crystal  space group  system  theory  remark  result  measured
TiAl2NbCo8  #160  -  DFT-LDA  doubtful: it includes the strain energy of another functional's geometry  ΔH_f -0.30 eV per atom  -
InCu7O4  #12  ε_biax = +2.25% in the (001) plane, all other strains zero  DFT (PBE)  -  E_strained − E_unstrained 5.121 meV atom⁻¹; average in-plane stress (σ_xx + σ_yy)/2 (tensile > 0) 3.304 GPa  -
ordered Hf0.8Ti0.2N  #139  -  revTPSS  -  calculated E_gap 0.00 eV  -
TiGeO4  #65  ε_biax = +1% in the (010) plane, all other strains zero  DFT (PBEsol)  -  calculated E_gap 1.16 eV  -
Hf2NbTiSi4  #6  -  SevenNet-0 (machine-learned potential)  -  mean atomic volume 16.3 Å3/atom  -
TaRu  P4/mmm  +3.6% uniaxial strain along [100], other dimensions held  MS2  -  electronic DOS in a window of about ±0.2 eV centered on the Fermi energy 1.055 states/eV per atom; Fermi velocity averaged over the Fermi surface 4.500 10⁵ m/s  -
VN  P63/mmc  -  DFT (PBEsol)  -  bulk modulus B 351 GPa  VN (Fm-3m): bulk modulus 267.7 GPa (film, from elastic constants measured by line-focus acoustic microscopy)
Ti2S3O  #38  [010] axis strained uniaxially by +1.6%  DFT (PBEsol)  -  maximum distance from O to its first-shell neighbors 2.037 Å; avg. transverse strain ε_T -0.221 %  -